formula  symmetry  case  functional  volume per atom [Å^3/atom]  lab value
TaMo3  R-3m  -  r²SCAN  16.2  -
Cd3Hg2Te5  R3m  at 0.5 GPa  PET-OMat-S (machine-learned potential)  36.1  -
monoclinic ordered GaP0.5As0.5  Cm  -  PET-OMat-S (machine-learned potential)  22.3  -
monoclinic ordered Zr0.4Ti0.6N  C2/m  -  GGA-PBE  10.7  -
HgRuP2  R3m  at 1.5 GPa  SevenNet-l3i5 (machine-learned potential)  20.4  -
cubic La2 O6 Sc1 Ti1  Fm-3m  -  GGA-PBE  12.9  -
orthorhombic Co1 Fe1 Ga2  Pmc21  -  GGA-PBE  13.0  -
tetragonal Cu1 Os1 Zr2  P4/mmm  uniaxial strain ∥ [110]: -1.6%  GGA-PBE  17.6  -
trigonal C2 Mo1 Si1  P3m1  -  MACE-MPA-0 (machine-learned potential)  11.5  -
hexagonal B5 Ga1 N6  P-62m  -2.4% biaxial strain parallel to (11-20)  r2SCAN+D3(BJ)  9.2  -
tetragonal Nb1 Si6 Ta1 W1  I4mm  -  PET-OMat-S (machine-learned potential)  14.4  -
orthorhombic Cd3 S1 Se1 Te1  Imm2  -  PET-OMAD-S (machine-learned potential)  28.8  -
W2Al  P42/mnm  -  GGA-PBE  15.4  -
hexagonal Co3 Ge2 Si1 Ti3  P-6  -  SevenNet-0 (machine-learned potential)  13.6  -
NiCu3  Fm-3m  -  LDA  10.7  -
rhombohedral Gd1 K1 Se1 Te1  R3m  +1.5% biaxial strain parallel to (0001)  MACE-MPA-0+D3(BJ) (machine-learned potential)  32.4  -
rhombohedral ordered CdSe0.5Te0.5  R3m  -  bond-order (force field)  30.7  -
tetragonal Co4 Fe5 Mn1  P4/mmm  -  GGA-PBEsol  10.9  -
monoclinic As3 Cr1 Mn2  Pm  -  GGA-PBE  14.6  -
cubic perovskite lead hafnium oxide  -  relaxed from Pm-3m  MACE-MPA-0 (machine-learned potential)  14.4  PbHfO3 (Pbam): volume = 14.12 Å³/atom (diffraction)
MgInAlO4  R3m  +1% uniaxial strain along [1-100]  MACE-MPA-0 (machine-learned potential)  11.6  -
trigonal S2 Sc2 Se1  P-3m1  -  LDA  25.7  -
AlBAs2  R3m  -  GGA-PBEsol  18.1  -
monoclinic Cd1 Hf1 O7 Si2  C2  -2.4% biaxial strain parallel to (100)  GGA-PBEsol  11.9  -
rhombohedral Al1 In1 O6 Zn3  R3m  -1% biaxial strain parallel to (0001)  PET-OMat-S (machine-learned potential)  11.8  -
orthorhombic Ga3 In1 P3 Sb1  Pmm2  uniaxial strain ∥ [100]: -2.4%  optB88-vdW  24.4  -
rhombohedral lithium metaarsenite  R-3m  -  PBE+D3(BJ)  10.6  -
monoclinic Ga1 In1 O6 Sc2  Cm  -  LDA  12.2  -
trigonal Ge5 Si1  P3m1  +1% biaxial strain parallel to (0001)  Tersoff (force field)  22.5  -
orthorhombic Hf1 O6 Si2  C222  -  rSCAN  16.7  -
tetragonal Bi1 Mn1 Na1  P4/nmm  -0.75% biaxial strain parallel to (110)  PET-OMat-S (machine-learned potential)  27.0  -
CdSiN2  R3m  -  GGA-PBEsol  12.1  -